Computed values

| crystal | space group | system | lab value | method | remark | result |
|---|---|---|---|---|---|---|
| Sr2SnZrO6 | Fm-3m | - | - | DFT (PBE) | - | directional harmonic mean hole mass ⟨1/mh*⟩⁻¹ 1.238 m₀ |
| hexagonal barium titanium sulfide | P6_3/mmc | - | - | MS2 | doubtful: it includes the strain energy of another functional's geometry | formation energy -1.9 eV per atom |
| SrNi2As2 | I4/mmm | +3% biaxial strain in the (001) plane | - | DFT (r2SCAN) | - | softest optical mode frequency at q = 0 (negative if unstable) -31.86 cm⁻¹ |
| Co2NCl | P3m1 | - | - | PET-OMat-S (machine-learned potential) | - | Hill-averaged shear modulus GH 29.24 GPa; VRH-averaged elastic modulus E 78.71 GPa; stiffness matrix element C11 124.6 GPa; stiffness matrix element C12 84.34 GPa; stiffness matrix element C13 49.59 GPa; stiffness matrix element C33 150.6 GPa |
| PbFCl-type CaFBr | P4/nmm | - | - | r2SCAN+D3(BJ) | doubtful: it includes the strain energy of another functional's geometry | formation energy -3.4 eV per atom |
| InAlN2 | P3m1 | 38% unlike-species pairs, P3m1 ordering | Al0.5In0.5N (alloy, wurtzite, P63mc): optical gap = 2.56 eV (film, sputtered on sapphire, degenerate n-type 10^20-10^21 cm-3, Burstein-Moss shifted) | hybrid DFT (HSE06) | - | computed electronic band gap 1.6 eV |
| matlockite-type BaFBr | - | uniaxial strain ∥ [110]: +2.4% | - | DFT (PBE) | - | ΔE vs. the undeformed cell 2.188 meV/atom; stress along the uniaxial loading direction (positive for tension) 1.079 GPa |
| Cd2Bi | P-6m2 | - | - | DFT (r2SCAN) | doubtful: it includes the strain energy of another functional's geometry | formation energy 0.2 eV per atom |
| thortveitite-type Mg2As2O7 | C2/m | +1% uniaxial strain along [100] | - | DFT (PBE) | - | distance from As to its farthest first-shell neighbor 1.744 Å; average lateral strain -0.266 % |
| klockmannite CuSe | P63/mmc | +3% biaxial strain in the (0001) plane | unstrained CuSe (P63/mmc): volume = 19.31 Å³/atom (diffraction) | DFT (PBEsol) | - | atomic volume 20 Å3/atom |
| SnSi5 | Imm2 | - | - | MACE-MPA-0 (machine-learned potential) | - | atomic volume 23 Å3/atom |
| Ti2SiGe | Pmmm | ε_biax = -1.5% in the (001) plane | - | DFT (PBEsol) | - | unit-cell parameter a 3.573 Å; lattice parameter b 3.716 Å; lattice parameter c 4.437 Å; crystal density 5.538 g cm⁻³; average nearest-neighbor distance ⟨dNN⟩ 2.577 Å; shortest Si–X distance (X in the first shell) 2.577 Å |
| Ge3Si | P-4m2 | -2% biaxial strain in the (100) plane | - | GFN1-xTB (tight binding) | without LO-TO splitting | highest optical phonon frequency at Γ 343 cm⁻¹ |
| MgCd2O3 | P-3m1 | ε_biax = +2% in the (0001) plane | - | DFT (PBE) | - | out-of-plane strain normal to (0001) -1.553 % |
| boron antimonide (BSb) | - | 2D sheet | - | DFT (PBEsol) | - | ionization potential (IP) 4.6 eV |
| BiSbSe3 | R3m | - | - | r2SCAN+D3(BJ) | - | B0 35 GPa |